DFT results

The (001) surface of YZrSb (space group I4/mmm) was studied in r²SCAN, where its surface energy γ equals 0.88 J m-2.
NdNi₂Sn₂ (space group P4/nmm) was studied in RPBE, where its energy of hydrogen adsorption with the revised Perdew–Burke–Ernzerhof (RPBE) functional equals -0.709 eV.
Cu₂KS₃ (010) (space group Cmcm) was studied in r²SCAN, where its surface energy γ equals 0.25 J m-2.
Within r²SCAN, IrO₉V₃ (space group C2/c) is found to have a B0 of 47 GPa.
Within r²SCAN, LiPt₃Sc₄ (space group I4/mmm) is found to have an E_f of -1.08 eV/atom.
Within r²SCAN, Ra5Si2N6 (space group P212121) is found to have a V/N of 20.5 A^3/atom.
Within r²SCAN, BaLu₂₄O₄₈Sr₁₁ (space group Imm2) is found to have a net spin moment of 0.00 Bohr magnetons per atom.
Sn on Ge's site in Ge3N4 (space group P31c) was studied in r²SCAN, against HSE06's band edges, where its donor ionization energy ΔED from the conduction band edge equals 3.76 eV and its depth of the defect's deepest level from the nearer band edge equals 0.04 eV.
Within r²SCAN+rVV10, Cu₄MnTe₄ (space group I4̄2m) is found to have an E_form of the lowest-energy stoichiometric antisite pair of 0.38 eV.
Ba₂O₉Ti₅ (space group P4/mmm) was studied in r²SCAN, where its V/N equals 12.3 A^3/atom.
ramsdellite-type O₂Ti (no spin) was studied in r²SCAN+U, where its V/N equals 11.4 A^3/atom. Measurements on O2Ti (Pnma) find a volume of 11.43 Å³/atom (diffraction).
Within r²SCAN, IrTiZr (space group P4/nmm) is found to have a theoretical density of 10.59 g/cm^3, an energy above the lowest-energy combination of other phases of 155 meV atom⁻¹, an E_coh of 6.51 eV/atom and a DOS at EF of 0.48 per eV per atom.